Task: estimate the r2SCAN+rVV10 result for ordered BaSb$_{0.5}$As$_{0.5}$ in Cm.
Answer: bulk modulus 34 GPa

Q: What does r²SCAN give for Sc$_2$Mg$_2$Rh in I4/mmm?
A: The bulk modulus is 63 GPa.

Q: What does r²SCAN give for TbReB4 in Pbam?
A: The bulk modulus is 240 GPa.

Task: estimate the r²SCAN result for Pt$_2$AuB in R$\bar{3}$m.
Answer: bulk modulus 194 GPa

In experiments on Cu2O(SeO3) (P213), the bulk modulus is 74.8 GPa (cubic, quoted from earlier high-pressure experiment).
Q: What does r²SCAN give for Cu2O(SeO3) in P213?
A: The bulk modulus is 67 GPa.

Q: What does r²SCAN give for Cr$_4$TiSe$_8$ in P$\bar{3}$m1?
A: The bulk modulus is 49 GPa.

Q: What does r²SCAN give for Sc2Mo4Si5 in Ibam?
A: The bulk modulus is 191 GPa.

Q: What does r²SCAN give for Ta5Nb2Pt in C2/m?
A: The bulk modulus is 208 GPa.